Hf<sub>2</sub>P<sub>2</sub>PdRu (Fdd2) was studied in DFT (PBEsol), where its volume per atom equals 17 Å³ per atom. Ir4Sb4TeS3 (R3) was studied in LAK, where its calculated direct band gap equals 1.628 eV. C<sub>16</sub>H<sub>24</sub>B<sub>2</sub>P<sub>2</sub> (P-1) (at 0.5 GPa) was studied in r2SCAN+D3(BJ), where its calculated band-gap energy equals 4.2 eV. lanthanum cuprate (I4/mmm) (on the lattice of Gd2CuO4) was studied in hybrid DFT (HSE06), where its density of electronic states g(E) within roughly 0.2 eV on either side of the Fermi level equals 0.079 states/eV per atom. CaPb<sub>2</sub>S<sub>3</sub> (P-3m1) was studied in OFR2, where its volume per atom equals 25 Å³ per atom. Within PET-OMat-S (machine-learned potential), Pd2In3Bi (Fmm2) is found to have an enthalpy of formation of -0.3 eV/atom. SiTi<sub>3</sub> (Fm-3m) was studied in optB86b-vdW, where its stiffness matrix element C12 equals 128.0 GPa, its stiffness matrix element C44 equals 70.38 GPa, its highest spin magnetic moment among all atomic sites equals 0.807 Bohr magnetons, its Poisson's ratio from the Hill-averaged bulk and shear moduli equals 0.377, its longitudinal wave velocity of the polycrystalline aggregate equals 6.303 km/s and its transverse sound velocity v<sub>t</sub> of the polycrystalline aggregate equals 2.799 km/s. Within r2SCAN+SOC, CuNbPd<sub>6</sub> (Amm2) (+3% biaxial strain in the (010) plane) is found to have a density of electronic states g(E) within roughly 0.4 eV on either side of the Fermi level of 0.693 states/eV per atom. CuBS2 (P21) (+1.5% uniaxial strain along [001]) was studied in hybrid DFT (HSE06), where its volume per atom equals 16 Å³ per atom. ordered HfS<sub>0.2</sub>SeTe<sub>0.8</sub> (P3m1) was studied in HSE06+D3(BJ), where its calculated band-gap energy equals 0.0 eV. Fe<sub>2</sub>MnNi<sub>2</sub>Pt (P4mm) (+1% biaxial strain in the (001) plane) was studied in MACE-MPA-0 (machine-learned potential), where its strain energy per atom equals 1.053 meV per atom and its mean in-plane normal stress in the tension-positive convention equals 1.274 GPa. Within DFT (r2SCAN), Fe<sub>5</sub>Ge (Cmmm) is found to have a magnetic moment of 2.2 μB/atom. Within DFT (PBEsol), C<sub>3</sub>Ti<sub>2</sub>V<sub>2</sub> (C2/m) (-1.5% biaxial strain in the (001) plane) is found to have a density of electronic states g(E) within roughly 0.2 eV on either side of the Fermi level of 0.406 states/eV per atom, a strain energy per atom of 7.423 meV per atom and a mean in-plane normal stress in the tension-positive convention of -7.533 GPa. beta-CCuNS (P6<sub>3</sub>mc) (-0.8% uniaxial strain along [1-100]) was studied in DFT (PBEsol), where its calculated direct band gap equals 2.300 eV. Experimentally, CCuNS (rhombohedral beta-CCuNS, R3m) has a smallest direct gap of 3.84 eV (film, UV-vis absorption). BaBiO<sub>6</sub>Pd (P312) was studied in LAK, where its density of electronic states g(E) within roughly 0.2 eV on either side of the Fermi level equals 0.981 states/eV per atom. AsCaMn (P4/nmm) (at 4.5 GPa) was studied in DFT (PBEsol), where its volume per atom equals 17 Å³ per atom.